Simulation summary

compound; symmetry; case; method; remark; V/N [Å³ per atom]; experimental value
Pt₂Mn₅Re; Amm2; -; PBEsol; -; 12.1; -
Mo₃C₂; P6₃/mmc; -; PET-MAD-S 1.6 (machine-learned potential); -; 12.2; -
Al₄ScYN₆; Cm; +0.75% biaxial strain in the (001) plane; PET-MAD-S 1.6 (machine-learned potential); -; 10.0; -
Mo₃TaS₈; P6̄m2; +3% biaxial strain in the (0001) plane; GFN1-xTB (tight binding); doubtful: it relaxed to a cell whose proportions differ from the given one's by over 8%; 18.6; -
Pb₂TlCsF₆; R3; -1% biaxial strain in the (0001) plane; PBE; -; 22.4; -
SnGe2Si3N8; C2; -; SevenNet-l3i5 (machine-learned potential); -; 11.3; -
RhRu; R3̄m; -1.5% biaxial strain in the (11-20) plane; PBE; -; 13.6; -
PbZn4Se5; I4/mmm; at 3 GPa; optB88-vdW; -; 21.2; -
NbHf₃O₈; Pmm2; -; SevenNet-l3i5 (machine-learned potential); -; 11.3; -
thortveitite-type magnesium pyroarsenate; -; -1% biaxial strain in the (001) plane; SevenNet-0 (machine-learned potential); -; 12.2; unstrained Mg2As2O7 (C2/m): volume = 11.77 Å³/atom (diffraction)
CuAu-ordered Ga2SbAs; P-4m2; -1.6% biaxial strain in the (110) plane; MACE-MPA-0 (machine-learned potential); -; 26.3; -
Zn₇MgO₈; P3m1; -1% biaxial strain in the (0001) plane; PBEsol; -; 11.7; -
MnCdO₂; R3̄m; at 15 GPa; PBE; -; 11.3; -
selenium; P3₁21; +1.5% biaxial strain in the (0001) plane; PBE+D3(BJ); -; 25.0; unstrained Se (P3121): volume = 26.10 Å³/atom (diffraction)
InAg₆Si; P4/mmm; +0.5% biaxial strain in the (001) plane; PBE; -; 18.2; -
MoTa; Cmmm; -; PBEsol; -; 16.3; -